How well do first-principles methods describe NaFe2Mo3O12 (P-1)?

Volume: calculated: r²SCAN+U 14.48 Å³/atom | experiment: 14.37 Å³/atom (293 K, diffraction)